First-principles data

In5N3P2 (#166)
functional: PET-OMAD-S (machine-learned potential)
remark: without LO-TO splitting
top zone-centre optical mode: 437 1/cm

ZrS2 (P63mc), +3% uniaxial strain along [11-20]
functional: rVV10
remark: without LO-TO splitting
top zone-centre optical mode: 323 1/cm
experiment: unstrained ZrS2 (P-3m1): highest zone-centre phonon 335 cm⁻¹ (Raman at room temperature)

Ni7Mn (#225), biaxially strained by -2.25% in the (001) plane, cell otherwise fixed
functional: DFT (r2SCAN)
remark: without LO-TO splitting
top zone-centre optical mode: 350 1/cm

Bi4P2Se3 (#164)
functional: HSE06+D3
remark: without LO-TO splitting
top zone-centre optical mode: 271 1/cm